Simulation summary

tetragonal CaLa4Se5 (I4/m, no. 87), Cl(Se) (next to 1 Ca and 5 La), 1-in-15 replacement; HSE06; N(E) within ~0.4 eV of E_F: 0.414 states/eV per atom
YCuSi (P63/mmc), neutral Y vacancy, 24-atom cell, from the pure elements; HSE06 (remark: doubtful: it includes the strain energy of another functional's geometry); defect formation enthalpy ΔH_f: 4.89 eV
α-Si3N4 (P31c), Na substituting for Si (site 2 of 2), 1 in 24; r²SCAN; largest on-site spin moment: 0.524 μB
orthorhombic Ti2NbSi6 (C222, no. 21), As(Si) (14-fold site), 1-in-24 replacement; r²SCAN+SOC; N(E) within ~0.4 eV of E_F: 0.287 states/eV per atom
monoclinic Rb3LuF6 (010) (C2/m, no. 12), 13.1 Å thick film; r²SCAN+SOC (remark: doubtful: it includes the strain energy of another functional's geometry); surface energy: 0.26 J m⁻²
hexagonal Y3Rh2Au3 (P-62m, no. 189); PBEsol+DMFT; largest screened d-shell local moment in the paramagnetic phase: 0.023 μB; max. instantaneous d moment: 1.148 μB; quasi-particle mass in units of the bare band mass: 1.032
Pt3Sn4 (R-3m), Pb substituting for Sn (7-fold site), 25% Pb; PBEsol; N(E) within ~0.4 eV of E_F: 0.350 states/eV per atom
Co2NiAl5 (R-3m), Hg substituting for Al (site 3 of 3), 20% Hg; PBEsol+DMFT; largest screened d-shell local moment in the paramagnetic phase: 0.797 μB; max. instantaneous d moment: 1.573 μB
CuSbSe (Pmn21), (100) surface, 9.6 Å film; v2-sregTM; vacuum work function: 4.70 eV
tetragonal BaAu2InBi (100) (I-4m2, no. 119), 4.7 Å thick film; PBEsol; surface energy: 0.62 J m⁻²
tetragonal K2HgGeSe4 (100) (I-42m, no. 121), 11.9 Å thick film; HISS; electron affinity χ: 3.41 eV
orthorhombic W4ZrTiMo2S16 (Amm2, no. 38); rev-vdW-DF2; E_f: -1.05 eV/atom
trigonal Ca2Au2PSb (P3m1, no. 156), Bi(Sb), 1-in-9 replacement; vdW-DF-C09 (remark: doubtful); N(E) within ~0.4 eV of E_F: 0.248 states/eV per atom
tetragonal Ti2Fe (110) (I4/mmm, no. 139), 12.5 Å thick film; LDA; N(E) within ~0.2 eV of E_F: 0.969 states/eV per atom
orthorhombic Cs2WOBr3Cl2 (Fmm2, no. 42); PBEsol; atomic volume: 30.8 A^3/atom
monoclinic InGa5Al2P8 (Pm, no. 6), neutral Al(Ga) (site 1 of 5), 32-atom simulation cell, with respect to the elemental phases; PBEsol; defect formation enthalpy ΔH_f: -0.35 eV
cubic BaSrMgIn (110) (F-43m, no. 216), 11.7 Å thick film; HSE06; N(E) within ~0.2 eV of E_F: 0.514 states/eV per atom
trigonal ScAg2InO4 (10-10) (P-3m1, no. 164), 14.0 Å thick film; BLYP; valence band maximum below the vacuum level: 5.19 eV
orthorhombic Y2Sc5GaN8 (C222, no. 21), neutral Vac(Sc) (site 1 of 4), supercell of 32 atoms; HSE06; computed largest eigenvalue gap in the neighborhood of the Fermi level: 1.664 eV; computed highest occupied to lowest unoccupied eigenvalue gap: 0.000 eV
tetragonal ScTa2Al4 (I4/mmm, no. 139); r²SCAN-L; N(E) within ~0.4 eV of E_F: 0.460 states/eV per atom
tetragonal Mg5LaAg4 (P4/mmm, no. 123), neutral Ag(i), 40-atom simulation cell, with respect to the elemental phases; r²SCAN; defect formation enthalpy ΔH_f: 0.69 eV
monoclinic InGeTe3 (P21/m, no. 11); vdW-DF3-opt1 (remark: doubtful: it includes the strain energy of another functional's geometry); E_f: -0.09 eV/atom
hexagonal Sc5Pb3 (P63/mcm, no. 193); PBEsol; N(E) within ~0.4 eV of E_F: 0.776 states/eV per atom
hexagonal MgMnZn4Se6 (P-6, no. 174); PBEsol+DMFT; largest screened d-shell local moment in the paramagnetic phase: 4.805 μB; max. instantaneous d moment: 4.825 μB
CaO3, (010) film, about 9 Å thick, with S for the outermost O; v2-sregTM; valence band maximum below the vacuum level: 6.20 eV
tetragonal Ti2PdCu2 (110) (P4/nmm, no. 129), 6.7 Å thick film; r²SCAN; surface energy: 1.84 J m⁻²
rhombohedral Mg4Ag3Sn (11-20) (R-3m, no. 166), 4.7 Å thick film; HSE06; computed energy gap: 0.00 eV
trigonal Co2NiCu3 (11-20) (P3m1, no. 156), 7.4 Å thick film; EAM (force field); surface energy: 1.92 J m⁻²
orthorhombic MoAl2 (001) (Cmcm, no. 63), 9.2 Å thick film; HSE06; computed energy gap: 0.00 eV; vs lab value: bulk MoAl2 (phase not stated): band gap = 0 eV (metallic, no gap)
trigonal Ti3TaAl2N2 (P3m1, no. 156), neutral Vac(Al) (next to 6 Al and 6 Ti), supercell of 32 atoms; SCAN+rVV10; N(E) within ~0.4 eV of E_F: 0.505 states/eV per atom
beta-molybdenum disilicide; MACE-MPA-0 (machine-learned potential); atomic volume: 13.5 A^3/atom; vs lab value: MoSi2 (I4/mmm): volume = 13.42 Å³/atom (diffraction)
HfTiPt2Se8, Nb(Pt) (site 1 of 2) in a sheet, 1-in-4 replacement; AM05; M_tot per cell: 0.969 μB; largest on-site spin moment: 0.358 μB